Within r2SCAN, the (001) surface of KAlH4 in P4/mmm is found to have a surface energy of 0.20 J/m2.

Ti2VO4 in C222_1, #20 was studied in r2SCAN+U, where its net magnetic moment equals 0.00 μB/atom.

Within r2SCAN, Mo4Fe4Si7 in I4/mmm is found to have a bulk modulus of 211 GPa.

Within r2SCAN, the (11-2) surface plane of Fe13Ge2 in P-1, #2 is found to have a work function of 4.69 eV.

Within r2SCAN, Cs2AgAlF6 in Fm-3m, #225 is found to have a net magnetic moment of 0.00 μB/atom.

Within r2SCAN, GdNi4B in P6/mmm, #191 is found to have a volume of 12.3 Å³/atom.

Within HSE06, Ba2La2MgTiO8 in Cmmm, #65 is found to have a calculated least direct gap of 4.45 eV, a calculated band gap with spin-orbit coupling of 4.33 eV, a density of 6.20 g/cm³ and an energy above competing phases of 50 meV/atom.

Al2SnO5 in Cmcm, #63 was studied in AFQMC on the volume (with the RPA's size correction), where its bulk modulus by AFQMC equals 184 GPa, its volume by AFQMC equals 10.94 Å³ per atom and its correction by AFQMC to the volume equals 0.0 %.

Within a learned potential, on a structure that the potential relaxed and DFT didn't, SiPN3 in P2_1, #4 is found to have a volume by a learned potential, on a structure that it relaxed and DFT didn't of 11.05 Å³ per atom, a formation energy by a learned potential, on a structure that it relaxed and DFT didn't of -0.745 eV per atom and an energy above rivals by a learned potential, on a structure that it relaxed and DFT didn't of 8 meV per atom.

CaTh3As4 in Pm-3m was studied in the RPA on the bulk modulus (on r2SCAN's orbitals), where its bulk modulus by the RPA equals 96.8 GPa.

Within r2SCAN+U, marokite (CaMn2O4) is found to have a volume of 10.9 Å³/atom. In the lab, it shows a volume of 10.64 Å³/atom (2 K, diffraction).

Within HSE06, CuMgInTe3 in Cm, #8 is found to have a calculated band gap of 1.36 eV.

Within the Wannier-Mott model (on r2SCAN's masses and permittivity), LiGeSbTe3 in P3m1 (remark: by the Wannier-Mott model) is found to have a calculated binding energy of the exciton that the optical gap counts of 0.01 eV.

La3Nb8O24 in C2/m, #12 was studied in r2SCAN, where its calculated band gap equals 0.00 eV.

Ag5V12O32 in Cm, #8 was studied in r2SCAN, where its formation energy equals -2.18 eV/atom.

The (01-12) surface of Ca2SF2 in P-3m1 was studied in r2SCAN, where its surface energy equals 0.60 J/m2.

Within r2SCAN, the (010) surface of Ti3AlO in Cmcm is found to have a work function of 3.59 eV.

The (10-1) surface of Ti5NbC6 in C2/m was studied in r2SCAN, where its surface energy equals 1.68 J/m2.

The (001) surface plane of KCa5Mg5AlSi12O36 in C2, #5 was studied in r2SCAN, where its surface energy equals 1.42 J/m2.

Within r2SCAN, ordered Ag2Te0.5S2.5 in I4/m, #87 is found to have a formation energy of -0.04 eV/atom.

Within HSE06, Te2O5 in P21 is found to have a calculated least direct gap of 3.37 eV.

Within HSE06, NaAgS5 in P2/c, #13 is found to have a calculated band gap of 2.29 eV.

Within r2SCAN, the (331) surface of fcc Ir in Fm-3m is found to have a surface energy of 2.99 J/m2.

Sc4GeS2 in Cmcm (compare: mixture) was studied in BEEF-vdW, where its formation energy in BEEF-vdW equals -1.357 eV per atom, its spread of the formation energy over BEEF-vdW's ensemble equals 0.135 eV per atom, its spread of the energy above the mixture of its competing phases equals 19 meV per atom and its share of the ensemble in which it lies below the mixture of its competing phases equals 5 %.

CsCl-type MnZn was studied in r2SCAN, where its density equals 7.07 g/cm³, its energy above competing phases equals -10 meV/atom, its cohesive energy equals 2.46 eV/atom and its states at Fermi level equals 0.37 per eV per atom.

Within r2SCAN, ZnMoN2 in P63mc is found to have a volume of 10.5 Å³/atom.

The (11-20) surface plane of Li2Mg3Si2 in R-3m, #166 was studied in r2SCAN, where its surface energy equals 0.81 J/m2.

CaCu3Ni4O12 in Im-3, #204 was studied in r2SCAN, where its formation energy equals -1.14 eV/atom.

Within PBEsol, the (210) surface plane of A15 Nb3Ga in Pm-3n, #223 is found to have a surface energy of 2.22 J/m2.

K3NaRu2O8 in P-3m1, #164 was studied in r2SCAN, where its volume equals 16.5 Å³/atom.

Within r2SCAN+rVV10, the (001) surface plane of Bi2InSe4I in C2/m, #12 is found to have a surface energy of 0.29 J/m2.

The (011) surface plane of C13H7NF4 in P-1, #2 was studied in r2SCAN+rVV10, where its surface energy equals 0.11 J/m2.